Compound & Symmetry & System & Functional & Pourbaix decomposition energy at pH 7 and 1.23 V [eV per atom] & Fraction of atoms, not counting oxygen and hydrogen, that pass into solution or the gas phase at pH 7 and a potential of 1.23 V [%] & V(O-containing solid products)/V(parent) at pH 7, E = 1.23 V \\
\hline
hexagonal Ni6Ge2P & P-62m, #189 & pH: 7 & a Pourbaix diagram (r2SCAN, with tabulated energies of ions and oxides) & 3.44 & 100 & 0.0 \\